First-principles data

Task: estimate the PBEsol result for wolframite-type MgMoO4 (P2/c) (remark: doubtful: two programs disagree under PBEsol).
Answer: orientation-averaged phonon thermal conductivity at 300 K 6.286 W m-1 K-1 and average κ_L at 300 K (isotopically pure) 6.383 W m-1 K-1

Task: estimate the HSE06 result for Pt₂Cu₂AsPS₄ (Cm).
Answer: V/N 17 Å³ per atom

Q: What does HSE06 give for Sr₂CuSn₃ (Cm)?
A: The lowest Γ-point phonon frequency excluding acoustic modes (imaginary reported as negative) is 48.02 1/cm.

Q: What does PBEsol give for NaAlS₂ (R3̄m)?
A: The ΔE_f is -1.2 eV atom⁻¹.

Task: estimate the HSE06 result for ordered PbSnSeTe₀.₅S₀.₅ (Cm) (uniaxial strain ∥ [010]: -1.6%) (remark: doubtful: the cells may differ in a second way, such as a distortion that only some of them made, so their differences needn't come from the stated change).
Answer: calculated lowest direct band-gap energy E_dir 0.548 eV, strain energy 2.100 meV per atom and σ (uniaxial, tension positive) -1.005 GPa

Task: estimate the r²SCAN result for MgPbCdO₂ICl (Cm).
Answer: volumetric mass density 5.838 g/cm3, average nearest-neighbor distance 2.322 angstrom, lattice parameter a 12.62 angstrom, unit-cell edge length b 3.853 angstrom, cell length c 7.338 angstrom and β (conventional cell) 120.9 deg

Q: What does HSE06 give for NaGaGeO4 (I-4)?
A: The lattice parameter a is 5.092 angstrom, the cell length c is 7.852 angstrom, the volumetric mass density is 3.741 g/cm3 and the average nearest-neighbor distance is 1.852 angstrom.

Task: estimate the HISS result for BaPtAu₄ (Cmmm) (P = 2 GPa).
Answer: V/N 21 Å³ per atom

Task: estimate the HSE06 result for Ruddlesden-Popper Ba2ZrO4 (I4/mmm) (+2.25% shear strain between [110] and [001]).
Answer: calculated lowest direct band-gap energy E_dir 4.810 eV, strain energy 1.281 meV per atom and shear stress component 1.085 GPa

Task: estimate the HSE06 result for V₃Ir₅ (Amm2).
Answer: lowest Γ-point phonon frequency excluding acoustic modes (imaginary reported as negative) 91.19 1/cm

Q: What does PBEsol give for GeSi4C (Cm) (remark: without LO-TO splitting)?
A: The highest-frequency Γ mode without LO–TO splitting is 723 1/cm.

Task: estimate the PET-OMat-S (machine-learned potential) result for Fe₅Ga (C2/m).
Answer: V/N 12 Å³ per atom

Q: What does r²SCAN give for Sc₂AlN₃ (I4/mmm) (P = 3 GPa)?
A: The lowest Γ-point phonon frequency excluding acoustic modes (imaginary reported as negative) is 76.27 1/cm.

Task: estimate the TM result for ordered Sc₀.₂Ga₀.₄Al₀.₄N (R3m).
Answer: harmonic mean of the directional hole effective masses 0.690 mₑ

Task: estimate the PET-OMat-S (machine-learned potential) result for MgCd₂SSe₂ (P3m1) (remark: without LO-TO splitting).
Answer: highest-frequency Γ mode without LO–TO splitting 261 1/cm

In experiments on Pt3Ag (Pm-3m), the volume is 14.83 Å³/atom (diffraction).
Q: What does EAM (force field) give for Pt3Ag (Cmmm)?
A: The V/N is 15 Å³ per atom.

Task: estimate the AM05 result for BaSrMg4Cu4 (Cmmm) (remark: doubtful: it includes the strain energy of another functional's geometry).
Answer: ΔE_f 0.0 eV atom⁻¹

Q: What does HSE06 give for CaB2SiO6 (R-3) (+1% biaxial strain in the (11-20) plane)?
A: The calculated lowest direct band-gap energy E_dir is 7.933 eV.

Task: estimate the r²SCAN result for Rb₂CuAuC₄ (Pmmm).
Answer: highest Γ-point phonon frequency of the simulation cell 2037 1/cm and RbCuC₂–RbAuC₂ mixing energy (P42/mmc endmembers as reference) -0.225 meV per atom

When unstrained Sr2CrNbO6 (Fm-3m) is measured, the band gap is 2.36 eV (diffuse reflectance).
Q: What does CAM-B3LYP give for Sr₂CrNbO₆ (C2/m) (+3% uniaxial deformation along [010], cell otherwise fixed) (remark: not the ground state)?
A: The calculated VBM–CBM gap is 6.6 eV.

Experiment gives LiZnAs (F-43m) at ambient pressure a band gap of 1.51 eV (300 K, optical absorption edge).
Task: estimate the GLLB-SC result for half-Heusler LiZnAs (F-43m) (at 3 GPa).
Answer: calculated lowest direct band-gap energy E_dir 1.512 eV

Task: estimate the HSE06 result for Ni₂PdSn (Cmcm) (in the unit cell of Ni₂AuSn).
Answer: near-Fermi-level density of states (DOS, window half-width ≈ 0.2 eV) 0.410 states/eV per atom

Q: What does sX-LDA give for SnGeS4 (I-4) (+3% biaxial strain in the (100) plane)?
A: The calculated VBM–CBM gap is 2.7 eV.

Q: What does rev-vdW-DF2 give for ordered SnSe₁.₅Te₀.₅ (P3m1)?
A: The lowest Γ-point phonon frequency excluding acoustic modes (imaginary reported as negative) is 23.61 1/cm.

Q: What does SevenNet-0 (machine-learned potential) give for Cs₆AgAuO₂ (P6̄m2)?
A: The V/N is 39 Å³ per atom.

Task: estimate the HSE06 result for ordered Mg₀.₅Zn₀.₅Se₀.₂₅Te₀.₇₅ (P4̄m2) (in the unit cell of Cd₂Zn₂SeTe₃).
Answer: average nearest-neighbor distance 2.679 angstrom and avg. NN distance at the Mg site (4 neighbors) 2.792 angstrom

Task: estimate the HSE06 result for TiPtAl (P6₃/mmc).
Answer: V/N 15 Å³ per atom

Task: estimate the PBEsol result for BAl₃P₂Sb₂ (Cm) (remark: without LO-TO splitting).
Answer: highest-frequency Γ mode without LO–TO splitting 557 1/cm

Task: estimate the rMGGAC result for W₄Rh (R3̄m).
Answer: near-Fermi-level density of states (DOS, window half-width ≈ 0.2 eV) 1.123 states/eV per atom

Q: What does r2SCAN+D4 give for CuCl₃ (C2/m) (-3.6% uniaxial deformation along [001], cell otherwise fixed)?
A: The maximum local spin moment is 0.779 Bohr magnetons, the strain energy is 2.574 meV per atom and the σ (uniaxial, tension positive) is -1.158 GPa.

Task: estimate the evGW@r2SCAN result for Be₂CdSSe₂ (Cmc2₁).
Answer: calculated lowest direct band-gap energy E_dir 4.336 eV

Task: estimate the r²SCAN result for Ir₂ZnGa (I4/mmm).
Answer: calculated VBM–CBM gap 0.0 eV